Calculated properties

We ran r2SCAN on cubic TaTc in Pm-3m and found that its charge-current spin polarization Pj (majority spin positive) is 0.0 %, its minimum plasma frequency over all directions is 5.41 eV, its highest Drude plasma frequency along any direction is 5.41 eV, its ρλ product is 15.4 10⁻¹⁶ Ω m², its ρ0λ along the optimal transport axis is 15.4 10⁻¹⁶ Ω m² and its resistivity × electron MFP, worst axis is 15.4 10⁻¹⁶ Ω m². When orthorhombic RbNaNb2O6 in Amm2 is calculated with r2SCAN, the computed minimum direct band gap is 2.65 eV. We ran r²SCAN+rVV10 on trigonal YScTe2 in P-3m1 and found that its ρ is 5.91 g/cm3, its ΔE vs. competing phases is 13 meV atom⁻¹, its atomization energy per atom is 4.85 eV atom⁻¹ and its density of states at the Fermi level is 0.64 per eV per atom. We ran r²SCAN+rVV10 on tetragonal Y2GeN2 in P4/nmm and found that its total magnetic moment per atom is 0.00 μB per atom. When orthorhombic LiMgSCl in Pmn21 is calculated with r2SCAN, the total magnetic moment per atom is 0.00 μB per atom. We ran r2SCAN on tetragonal CsBS2 in I4/mcm and found that its optical dielectric constant calculated with r2SCAN is 2.97. When cubic Mg2PdSb in Fm-3m (wavelength: 633, thickness: 10) is calculated with PBEsol, the chroma √(a*² + b*²) is 4, the integrated solar absorptance A_sol of an optically flat surface is 30 %, the light transmittance τv of a layer of thickness 10 nm under daylight illumination is 22 %, the photon-energy span of the hyperbolic band is 0.00 eV and the reflectance difference between polarizations at 633 nm is 0 points. When ThCr2Si2-type BaRu2As2 is calculated with r²SCAN+rVV10, the computed E_gap is 0.00 eV. In experiments on it, the band gap is 0 eV (metallic, no gap). We ran r2SCAN on TlCuThTeSe2 in Cmcm and found that its ε_inf is 7.97. We ran r2SCAN on Os2MnAl in Fm-3m and found that its enthalpy of formation is -0.33 eV atom⁻¹. When rhombohedral Zn2P2Se6 in R-3 is calculated with DD-RSH-CAM with spin-orbit coupling, the offset of the lowest direct gap above the band gap calculated with DD-RSH-CAM is 0.19 eV. When α-NaSbS2 is calculated with vdW-DF-cx, the total magnetic moment per atom is 0.00 μB per atom. When FrUTaO6 in P21 (temperature: 300) is calculated with r2SCAN, the κL along the highest-κ direction at 300 K (r2SCAN, BTE) is 1.50 W/m·K, the κL (avg., isotopically pure, 300 K, r2SCAN-BTE) is 1.45 W/m·K, the relative weight of four-phonon processes in the scattering of heat-conducting phonons at 300 K (r2SCAN Boltzmann transport) is 11 %, the mean free path above which phonons carry half of the heat at 300 K (Boltzmann transport, r²SCAN) is 4.6 nm, the κ_lat along the a axis at 300 K from the phonon Boltzmann equation in r2SCAN is 1.44 W/m·K and the r2SCAN lattice thermal conductivity κL in the b direction at 300 K from the phonon Boltzmann equation is 1.50 W/m·K. When Ca3PbSe4 in I4/mmm is calculated with r²SCAN+rVV10, the computed minimum direct band gap is 1.74 eV. When monoclinic TlOH·H2O in Pc is calculated with vdW-DF2, the ferroelectric double-well depth is 29.9 meV atom⁻¹ and the polarization switching barrier is 29.9 meV atom⁻¹. When monoclinic CsLuO2 in C2/c is calculated with r2SCAN, the enthalpy of formation is -2.62 eV atom⁻¹. We ran r²SCAN+rVV10 on trigonal GeSbCl in P3m1 and found that its enthalpy of formation is -0.38 eV atom⁻¹. When orthorhombic LiZnGa in Imm2 is calculated with PBEsol, the total magnetic moment per atom is 0.00 μB per atom. We ran HSE06 on triclinic Pb4GeS5 in P1 and found that its computed E_gap is 1.17 eV. We ran r2SCAN on cubic NaCa in Pm-3m and found that its volume per atom is 39.6 A^3/atom. We ran the free ion's multiplets on ErCoSi2 in Cmcm and found that its effective magnetic moment of the free f ion at 300 K is 9.6 μ_B. When LuCd2 in P6/mmm is calculated with r2SCAN, the volume per atom is 23.1 A^3/atom. We ran HSE06 on rhombohedral Na2Pb2O3 in R3c and found that its computed minimum direct band gap is 3.33 eV. We ran r2SCAN on rhombohedral PbSnO3 in R-3 and found that its ρ is 7.13 g/cm3, its ΔE vs. competing phases is 20 meV atom⁻¹ and its atomization energy per atom is 4.54 eV atom⁻¹. Experimentally, PbSnO3 (phase not stated) has a density of 8.1 g/cm³.